DFT results

With HSE06@PBE, we obtain for rock-salt NaF (Fm-3m) (+1% biaxial strain in the (001) plane, other dimensions held) a computed VBM–CBM gap of 8.32 eV. When unstrained NaF (Fm-3m) is measured, the band gap is 11.5 eV.
With PBEsol, we obtain for trigonal CdSi2 (P-3m1) an enthalpy of formation of 0.24 eV/atom.